DFT results

In experiments on SrO (Fm-3m), the bulk modulus is 91.3 GPa (powder). Within DFT-PBE, rock-salt SrO in Fm-3m is found to have an incompressibility of 85 GPa.
L12 Pd$_3$Pt was studied in SevenNet-l3i5 (machine-learned potential), where its V/N equals 15.5 Å3/atom.